{"formula": "Zr4NiPtGe2Si2", "sg": "Cm", "xc": "PET-OMat-S (machine-learned potential)", "formation enthalpy [eV per atom]": -0.93}
{"formula": "AsCu3S4", "sg": "P-43m, No. 215", "xc": "hybrid DFT (HSE06)", "average DOS within approximately ±0.4 eV of the Fermi level [states/eV per atom]": 0.136}
{"formula": "CrB-type BNb", "sg": "Cmcm, No. 63", "xc": "revTPSS", "average DOS within approximately ±0.4 eV of the Fermi level [states/eV per atom]": 0.244}
{"formula": "Co3IrNb2", "sg": "P6_3/mmc, No. 194", "case": "(10-10) facet, d_slab = 4.1 Å", "xc": "SG4", "remark": "doubtful: it includes the strain energy of another functional's geometry", "surface energy γ [J/m^2]": 2.89}
{"formula": "MnPd6PtRh", "sg": "Cm, No. 8", "xc": "DFT (r2SCAN)", "remark": "not the ground state", "formation enthalpy [eV per atom]": -0.16}
{"formula": "NiRhTa2V4", "sg": "Pm, No. 6", "xc": "DFT (r2SCAN)", "average DOS within approximately ±0.4 eV of the Fermi level [states/eV per atom]": 0.999, "G_VRH [GPa]": 101.9, "Young's modulus E in the Hill approximation [GPa]": 265.0, "energy relative to the composition-weighted average of V6RhNi and Ta6RhNi in their Pm-3 forms [meV atom⁻¹]": 34.80, "ν (Hill average)": 0.300, "longitudinal sound speed in the polycrystalline material [km/s]": 5.795}
{"formula": "Cu4NbPd", "sg": "F-43m, No. 216", "case": "neutral B interstitial, simulation box of 24 atoms", "xc": "hybrid DFT (HSE06)", "average DOS within approximately ±0.4 eV of the Fermi level [states/eV per atom]": 0.335}
{"formula": "Mo2Te8VW", "sg": "P-6m2, No. 187", "case": "W-site Sb, 1 in every 4 substituted", "xc": "DFT-LDA", "remark": "doubtful: the moment doesn't fit the electron count, so bands are partly filled on this k-mesh", "total spin moment ms of the cell [μ_B]": 3.118, "max. atomic spin moment ms [μ_B]": 0.765}
{"formula": "FeCl3", "sg": "P1", "case": "Se substituting for Cl (site 3 of 6), 1 in 24", "xc": "rVV10", "total spin moment ms of the cell [μ_B]": 1, "max. atomic spin moment ms [μ_B]": 3.573}
{"formula": "Al5CuY3", "sg": "P-62m, No. 189", "case": "(10-10) facet, d_slab = 6.0 Å", "xc": "DFT-LDA", "E_vac − EF [eV]": 3.49}
{"formula": "InIr2Ti", "sg": "P4/mmm, No. 123", "case": "(110) facet, d_slab = 10.5 Å", "xc": "mBEEF", "average DOS within approximately ±0.2 eV of the Fermi level [states/eV per atom]": 0.571}
{"formula": "MoTa2", "sg": "C2/m, No. 12", "case": "Mo-site Fe, 1 in every 12 substituted", "xc": "hybrid DFT (HSE06)", "energy of substitution [eV]": 1.56}
{"formula": "Cd4Te7Zn3", "sg": "R3m, No. 160", "case": "Cd-site Tl (site 1 of 4), 1 in every 12 substituted", "xc": "DFT (r2SCAN)", "theoretical energy separation between the highest filled and lowest empty states [eV]": 0.000}
{"formula": "Sb3Te2", "sg": "R-3m, No. 166", "case": "neutral Sb vacancy (6-fold site), simulation box of 65 atoms", "xc": "DFT (r2SCAN)", "average DOS within approximately ±0.4 eV of the Fermi level [states/eV per atom]": 0.553}
{"formula": "WMo2CrC4", "sg": "Pmm2", "xc": "DFT (PBEsol)", "average volume per atom [Å^3/atom]": 9.7}
{"formula": "Br2ClGeIRb2", "sg": "Immm, No. 71", "xc": "hybrid DFT (HSE06)", "remark": "doubtful: the cell and its end members may not have kept one structure", "energy relative to the composition-weighted average of Rb2GeClBr3 and Rb2GeClI3 in their Immm forms [meV atom⁻¹]": 25.55}
{"formula": "AlIr2SbTa2", "sg": "I-42d, No. 122", "case": "(110) facet, d_slab = 6.4 Å", "xc": "DFT-LDA", "remark": "doubtful: it includes the strain energy of another functional's geometry", "surface energy γ [J/m^2]": 2.44}
{"formula": "Hf2Se3", "sg": "P2_1/m, No. 11", "case": "(010) facet, d_slab = 7.3 Å", "xc": "DFT (PBEsol)", "average DOS within approximately ±0.2 eV of the Fermi level [states/eV per atom]": 0.430}
{"formula": "AsIn6P5", "sg": "Pmm2, No. 25", "case": "neutral In vacancy (site 2 of 4), 24-atom simulation cell, with respect to the elemental phases", "xc": "SOGGA", "remark": "doubtful: it includes the strain energy of another functional's geometry", "formation energy E_f [eV]": 4.32}
{"formula": "AuBiSe3Sr", "sg": "P2_1/m, No. 11", "case": "(010) facet, d_slab = 12.2 Å", "xc": "DFT (r2SCAN)", "mean nearest-neighbour distance [Å]": 2.692, "slab thickness d between the centres of the outermost atoms [Å]": 11.56, "closest atom–atom distance [Å]": 2.458}
{"formula": "MnCo6P4", "sg": "P-6m2", "case": "Ni substituting for Co (11-fold site), 16.7% Ni", "xc": "DFT (PBEsol)", "average DOS within approximately ±0.4 eV of the Fermi level [states/eV per atom]": 0.570, "spin polarisation in the vicinity of the Fermi level [%]": -28.73, "total spin moment ms of the cell [μ_B]": 3.694, "max. atomic spin moment ms [μ_B]": 3.459}
{"formula": "BaCuO7Si2Sr", "sg": "P2_1, No. 4", "xc": "r²SCAN+D4", "remark": "doubtful", "harmonic average of the effective mass of holes over crystal directions [m0]": 2.306}
{"formula": "Ru2BiO6", "sg": "P-31m", "xc": "mBEEF", "remark": "doubtful: it includes the strain energy of another functional's geometry", "formation enthalpy [eV per atom]": -1.14}
{"formula": "TmVO4", "sg": "I41/amd", "xc": "hybrid DFT (HSE06)", "theoretical energy gap [eV]": 4.48, "experimental value": "band gap 3.7 eV (optical measurement)"}